Calculated properties

1. PbSiCS (space group No. 160), sheet, layer number N = 1: PBEsol+D3 mean electron effective mass 0.24 m_e
2. InGaAlAs3 (100) (space group No. 44), slab thickness = 6.2 Å: HSE06@PBE ionization energy 5.34 eV
3. Hf4ZrS10 (space group C2/m), sheet, 1 layer: DFT (LDA) calculated smallest direct gap 1.030 eV
4. YSc2Al2N5 (space group Immm): DFT-PBEsol calculated band gap 0.44 eV
5. wurtzite InAs (space group P63mc), (10-10) surface, 11.2 Å film: HSE06+D3(BJ) ionization energy 5.22 eV; vs measured: InAs (F-43m): ionisation energy 5.3 eV (photoemission threshold)
6. HfTaSe4 (space group No. 12): PBE+D3(BJ) volume 22.4 Å³/atom
7. Ti4Ni4Si3Ge (space group P-43m): GW (G₀W₀@PBE) calculated band gap 1.06 eV
8. tolbachite (copper(II) chloride), sheet, 4-layer: r2SCAN+D3(BJ) cleavage energy 0.23 J/m2
9. α-cristobalite silica (001) (space group No. 96), slab thickness = 5.3 Å: DFT-PBE mean distance to the nearest neighbour 1.577 Å, distance between the film's outermost nuclei 4.359 Å, shortest distance between two atoms 1.529 Å
10. TiVGe2 (100) (space group No. 44), slab thickness = 6.4 Å: DFT-PBEsol calculated band gap 0.00 eV
11. Sb4S3Te3 (space group No. 12): HSE06@PBE calculated band gap 0.68 eV
12. β-quartz germania (space group No. 180): DFT-PBE formation energy -1.48 eV/atom; vs measured: GeO2 (phase not stated): formation enthalpy -580 kJ/mol (298 K)
13. hexagonal Mn3Ga (space group P63/mmc): DFT-PBE (remark: not the ground state; doubtful: the run may have ended in a false, metastable or unconverged electronic or spin state) net magnetic moment 0.97 μB/atom; vs measured: saturation moment per atom 0.015 μB (Ni3Sn type (D0_19), 0 K, from saturation magnetization)
14. In2GaAl3As6 (space group No. 12), V_In^×, 36-atom supercell, elemental reference states: DFT (LDA) formation energy 1.11 eV
15. Al2AsSb (space group No. 160), Al_Sb^×, 28-atom supercell, elemental reference states: DFT-PBE formation energy 2.31 eV
16. ScTaGa2Si2 (space group No. 5): PET-OMAD-S (machine-learned potential) lowest optical phonon at the zone centre (negative if imaginary) 98.07 cm⁻¹
17. Li4RhH4 (space group No. 87), V_Rh^×, 36 atoms/cell: DFT-PBEsol density of states within about 0.4 eV of the Fermi level 0.124 states/eV per atom
18. PtTe (space group No. 166): DFT-PBEsol lattice constant a 3.957 Å, lattice constant c 19.76 Å, density 12.00 g/cm³, mean distance to the nearest neighbour 2.593 Å, shortest distance between two atoms 2.593 Å; vs measured: a = 3.963, c = 19.98 Å (diffraction)
19. SrAuSi3 (space group No. 107): DFT (LDA) density of states within about 0.2 eV of the Fermi level 0.251 states/eV per atom
20. K2AgAuO4 (space group No. 2): DFT-PBE (remark: doubtful: the cell and its end members may not have kept one structure) energy of mixing from KAgO2 and KAuO2 in the P21/c structure -2.885 meV/atom
21. FeB-type titanium monoboride (001), slab thickness = 4.6 Å: CHGNet 0.3.0 (machine-learned potential) surface energy 2.24 J/m2
22. 15R-zinc sulphide (11-20), slab thickness = 5.8 Å: PBE+D3(BJ) (remark: doubtful: it includes the strain energy of another functional's geometry) surface energy 0.78 J/m2
23. phenacite-type germanium nitride (0001), slab thickness = 6.2 Å: DFT-PBEsol ionization energy 6.27 eV
24. PtNiSn2 (010) (space group No. 58), slab thickness = 10.6 Å: DFT-PBE work function 4.31 eV
25. W2Mo2S7Se (space group Cm), V substituting for W (site 2 of 2), 1 in 4: r2SCAN+D3(BJ)-ATM (remark: doubtful: it includes the strain energy of another functional's geometry) substitution energy -0.23 eV
26. monoclinic HfO2 (space group P21/c), (001) surface, 5.3 Å film: DFT-PBE electron affinity 2.75 eV; vs measured: HfO2 (phase not stated): electron affinity 2.7 eV
27. Ga2Al2SiO8 (001) (space group No. 12), slab thickness = 22.3 Å: DFT (LDA) electron affinity 5.28 eV
28. α-tellurium dioxide (001), slab thickness = 5.6 Å: PBE+D3(BJ) electron affinity 5.24 eV
29. Ta8C5 (space group No. 166): DFT-PBEsol density 14.95 g/cm³, mean distance to the nearest neighbour 2.170 Å, lattice constant a 6.195 Å, lattice constant c 15.11 Å, mean distance from Ta to its 3 nearest neighbours 2.173 Å
30. Fe2TeO6 (space group P42/mnm), (001) surface, 13.4 Å film: DFT-PBE (remark: not the ground state) surface energy 0.87 J/m2
31. Ba3TiO5 (space group No. 140), V_Ti^×, 36 atoms/cell: DFT (LDA) (remark: doubtful) largest spin moment on one atom 0.608 μB
32. MnFeGe4 (space group No. 97): MACE-MPA-0 (machine-learned potential) volume 15.0 Å³/atom